Computed values

Formula & Symmetry & System & Functional & Remark & Result & experiment \\
\hline
B2 AlRh & - & - & DFT (LDA) & - & volume per atom 13 Å^3/atom & - \\
antifluorite Ir2P & - & - & SevenNet-0 (machine-learned potential) & - & formation energy -0.4 eV per atom & - \\
Mo3Ti & Pm-3n & - & DFT-PBEsol & - & average DOS within approximately ±0.2 eV of the Fermi level 0.922 states/eV per atom; Hill-averaged shear modulus G_H 70.00 GPa; Young's modulus (Voigt–Reuss–Hill average) 190.7 GPa; second-order elastic constant C11 425.1 GPa; second-order elastic constant C12 133.4 GPa; second-order elastic constant C44 40.73 GPa & - \\
ordered Al0.5In0.5N & R-3m & - & WC & - & hole effective mass (harmonic mean over directions) 0.682 m0 & - \\
ordered K0.5Li0.5Br & P4/mmm & - & DFT-r2SCAN & - & hole effective mass (harmonic mean over directions) 1.176 m0 & - \\
cubic SrF2 & - & under 3 GPa & MS2 & - & volume per atom 16 Å^3/atom & SrF2 (Fm-3m) at ambient pressure: volume 15.54 Å³/atom (diffraction) \\
HfMoTiC & P63mc & - & DFT-PBE & doubtful: it includes the strain energy of another functional's geometry & formation energy -0.3 eV per atom & - \\
wurtzite ZnS & - & under 2.5 GPa & DFT-PBEsol & - & electron effective mass m* 0.18 m0 & ZnS (P63mc) at ambient pressure: electron mass 0.28 m_e (experimental value quoted from Madelung's 1992 compilation) \\
B2AsSb & P-4m2 & under 4 GPa & PBE0 & - & computed band gap 2.1 eV & - \\
PtK2Br4 & P4/mmm & +2% biaxial strain in (001), no Poisson relaxation & HSE06@PBE & - & computed direct gap E_g,dir 2.802 eV & - \\
L12 Rh3Hf & - & - & DFT-r2SCAN & - & volume per atom 15 Å^3/atom & volume 14.96 Å³/atom (diffraction) \\
WVN2 & Imm2 & - & DFT-r2SCAN & - & lowest zone-center optical phonon frequency (negative if imaginary) 235.7 1/cm & - \\
zinc blende CdS & - & +3.6% [111] uniaxial strain, lateral dimensions fixed & PBE+D4 & - & computed direct gap E_g,dir 0.963 eV & unstrained CdS (sphalerite, F-43m): band gap 2.4 eV \\
TiSiO4 & F-43m & - & DFT-r2SCAN & - & volume per atom 21 Å^3/atom & - \\
CrCaSe4 & I41/amd & - & PET-OMAD-S (machine-learned potential) & without LO-TO splitting & maximum zone-center phonon frequency (no LO-TO splitting) 407 1/cm & - \\
AlWZrC & P63mc & - & DFT-PBEsol & - & lowest zone-center optical phonon frequency (negative if imaginary) 65.19 1/cm; phonon-induced electrical resistivity parallel to the basal plane at 300 K 25.20 micro-ohm cm; c-axis ρ_e-ph at 300 K 103.9 micro-ohm cm; λ_ep 0.427; mean free path of electrons at 300 K 5.601 nm & - \\
NiYC2 & Amm2 & - & DFT-PBEsol & - & computed band gap 0.0 eV & - \\
zinc blende Si0.5Ge0.5 & F-43m & - & DFT-PBEsol & - & second-order elastic constant C44 69.69 GPa; isotropic Poisson ratio (VRH) 0.214; Vickers hardness predicted by an empirical model 8.658 GPa; aggregate compressional wave velocity V_P 6.325 km s⁻¹; v_t (polycrystal) 3.815 km s⁻¹; θ_D^el 453.6 K & - \\
Hf2Au & I4/mmm & - & DFT-PBEsol & - & crystallographic density D_x 15.46 g/cm³; mean nearest-neighbour (NN) spacing 2.941 Å; a-axis lattice constant 3.210 Å; lattice constant c 11.55 Å; mean bond length between the Au site and its 12 nearest neighbours 3.031 Å & a = 3.231, c = 11.606 Å (X-ray powder diffraction) \\
Li2NaP & Fm-3m & - & GW (G₀W₀@PBE) & - & computed band gap 2.4 eV & - \\
zinc blende GaAs & F-43m & under biaxial strain of -3% in the (111) plane & DFT-PBE & - & electron effective mass m* 0.02 m0 & unstrained GaAs (F-43m): electron mass 0.07 m_e (300 K) \\
MoTi & Cmme & - & TPSS & - & computed band gap 0.0 eV & - \\
ZnTe & F-43m & -1.2% biaxial strain in the (001) plane & revPBE+D3(BJ) & - & electron effective mass m* 0.10 m0 & unstrained ZnTe (F-43m): electron mass 0.124 m_e \\
L12 MgAg3 & - & - & WC & - & average electron speed at the Fermi level 12.62 10⁵ m/s & - \\
HgRb2O2 & I4/mmm & - & DFT (LDA) & - & formation energy -1.2 eV per atom & - \\
CdCaO2 & P4/mmm & - & DFT (LDA) & - & computed band gap 0.3 eV & Cd0.5Ca0.5O (alloy, Fm-3m): optical gap 2.83 eV \\
AuCs & Pm-3m & under biaxial strain of +0.5% in the (001) plane & DFT-PBEsol & - & volume per atom 36 Å^3/atom & unstrained AuCs (Pm-3m): volume 38.60 Å³/atom (293 K, diffraction) \\
cubic BN & - & - & DFT-r2SCAN & - & electron effective mass m* 0.37 m0 & - \\
MoTiN2 & Imm2 & under biaxial strain of -2.4% in the (001) plane & DFT-PBEsol & - & bulk elastic modulus 399 GPa & - \\
Mo2Ti & I4/mmm & - & DFT-PBEsol & - & orientationally averaged ρλ figure of merit 7.421 10⁻¹⁶ Ω m²; resistivity–mean free path product in the basal plane 6.031 10⁻¹⁶ Ω m²; isotropic Poisson ratio (VRH) 0.306; aggregate compressional wave velocity V_P 6.220 km s⁻¹; v_t (polycrystal) 3.290 km s⁻¹; θ_D^el 440.8 K & - \\
rock salt NaBr & Fm-3m & under biaxial strain of +1% in the (111) plane & DFT-PBEsol & - & E(ε) − E(0) 0.281 meV atom⁻¹; average in-plane stress (tensile positive) 0.343 GPa & - \\
CdI2-type SnSe2 & - & - & PBE+D3(BJ) & - & second-order elastic constant C44 10.44 GPa; isotropic Poisson ratio (VRH) 0.267 & - \\